GGA-PBE predicts that LiInOTe (space group Pmm2) has a lattice constant a of 3.758 Å, a lattice constant b of 4.138 Å, a lattice constant c of 5.672 Å, a ρ_calc of 4.995 g cm⁻³, a mean nearest-neighbor separation of 2.319 Å and a min. O–1NN distance of 2.160 Å.
PET-OMAD-S (machine-learned potential) gives Si2GeSn (space group Pmm2) (+1% strain applied along the [001] axis) an E_strained − E_unstrained of 0.418 meV atom⁻¹ and a longitudinal stress in uniaxial tension (+) or compression (−) of 0.593 GPa.
GGA-PBEsol gives Si7C3Ge4 (space group Imm2) (external pressure of 5 GPa) a density of states within about 0.4 eV of the Fermi energy of 0.129 states/eV per atom.
GGA-PBEsol predicts that BaCa2F6 (space group P-3m1) (+1.6% biaxial strain in the (0001) plane, other dimensions held) has an E_strained − E_unstrained of 2.717 meV atom⁻¹ and a half-trace of the in-plane stress tensor (compression negative) of 2.333 GPa.
GGA-PBE gives intermetallic Ho6Ni2Ga (space group Immm) a lattice constant a of 9.197 Å, a lattice constant b of 9.512 Å and a lattice constant c of 9.904 Å.
SevenNet-0 (machine-learned potential) gives hafnium niobium nitride (HfNbN2) (space group P-6m2) a bulk modulus K of 292 GPa.
HSE06@PBE predicts that 2H-SiC (+2% biaxial strain parallel to (11-20)) has a calculated band gap Eg of 3.07 eV. Measurements on unstrained SiC (2H, P63mc) find a band gap of 3.2 eV.
optB88-vdW gives calcium zinc nitride (Ca2ZnN2) (space group I4/mmm) (+1.2% strain applied along the [110] axis) a calculated band gap Eg of 0.75 eV. Experiment gives unstrained Ca2ZnN2 (crystalline Ca2ZnN2, I4/mmm) a band gap of 1.6 eV (powder).